Simulation summary

According to optB88-vdW, Sc6TaO12 (R-3) (remark: doubtful: it includes the strain energy of another functional's geometry) has a formation energy of -3.6 eV/atom.

At the HSE06+D3(BJ) level, Sn2S3Te (Pm) shows a formation energy of -0.4 eV/atom.

At the r²SCAN level, Sr2RuInO6 (Fm-3m) (remark: not the ground state) shows a formation energy of -2.2 eV/atom.

According to GGA-PBEsol, Pt2RhCu3 (P4/mmm) has a formation energy of 0.0 eV/atom.

According to HSE, Hg2Mg4S3Se3 (P3m1) has a formation energy of -1.1 eV/atom.

At the DFT-LDA level, GeHf3C3Sn (Amm2) (remark: doubtful: it includes the strain energy of another functional's geometry) shows a formation energy of 0.3 eV/atom.

According to r²SCAN-L, HfPdCuSi2 (I-4m2) has a formation energy of -0.5 eV/atom.

According to r²SCAN, NbTi2Ru3 (P4/mmm) has a formation energy of -0.7 eV/atom.

At the mBEEF level, BaSrMg4Ag6 (P6/mmm) shows a formation energy of -0.3 eV/atom.

At the r²SCAN+rVV10 level, Y4Fe4BC3 (I4mm) shows a formation energy of -0.2 eV/atom.

According to r²SCAN+D3(BJ)-ATM, Hf2GeTiO8 (Cmm2) has a formation energy of -3.1 eV/atom.

At the PET-OMat-S (machine-learned potential) level, ZrTiMo2N2 (Pm) shows a formation energy of -0.9 eV/atom.

At the WC level, Ni2In3 (P-3m1) (remark: doubtful: it includes the strain energy of another functional's geometry) shows a formation energy of -0.2 eV/atom. As measured, Ni2In3 (P-3m1) has a formation enthalpy of -103.6 kJ/mol, or -0.2147 eV/atom (298.15 K, experimental value quoted from Schmid).

At the PET-OMat-S+D3(BJ) (machine-learned potential) level, MgCdSn2P4 (I-4) shows a formation energy of -0.2 eV/atom.

At the r²SCAN+rVV10 level, SrCa2LaNi (P4/mmm) shows a formation energy of 0.0 eV/atom.

At the r²SCAN+D3(BJ) level, Ca2Al2Se5 (P-3m1) shows a formation energy of -1.5 eV/atom.

At the DFT-LDA level, ordered Ga0.8Al0.2Sb (I-4) shows a formation energy of -0.1 eV/atom.

According to SevenNet-0+D3(BJ) (machine-learned potential), BiSb3STe5 (Pm) has a formation energy of -0.2 eV/atom.

At the GGA-PBEsol level, AlIn3P4 (Pm-3m) shows a formation energy of -0.1 eV/atom.

At the vdW-DF2 level, Ag2Ru5 (I4/mmm) (remark: doubtful: it includes the strain energy of another functional's geometry) shows a formation energy of 0.3 eV/atom.

According to PBEsol+D3(BJ), Ga4AsP2Sb (I-4) has a formation energy of -0.2 eV/atom.

At the DFT-LDA level, Zr3SeS (Cmcm) (remark: doubtful: it includes the strain energy of another functional's geometry) shows a formation energy of -1.3 eV/atom.

At the DFT-LDA level, hexagonal ScRuSi (remark: doubtful: it includes the strain energy of another functional's geometry) shows a formation energy of -1.0 eV/atom.

At the MACE-MPA-0 (machine-learned potential) level, SrMg2Zr2O7 (Imm2) shows a formation energy of -3.2 eV/atom.

According to DFT-LDA, Ag2InGaSSe3 (P1) has a formation energy of -0.4 eV/atom.

At the LAK level, LaTiO (P4/nmm) shows a formation energy of -2.0 eV/atom.

According to GGA-PBEsol, Mg4Ga4P3N (I4mm) has a formation energy of -0.3 eV/atom.

At the r²SCAN level, YTiC (P4/nmm) shows a formation energy of -0.4 eV/atom.

According to r²SCAN, Hf2VRu (P4/mmm) (remark: not the ground state) has a formation energy of -0.4 eV/atom.

At the GGA-PBEsol level, ZrPtNiZn (I-4m2) shows a formation energy of -0.6 eV/atom.

At the r²SCAN level, Ba2ScHfO6 (Fm-3m) shows a formation energy of -3.4 eV/atom.

According to r²SCAN+SOC, CaCuIn5 (P4/mmm) has a formation energy of -0.3 eV/atom.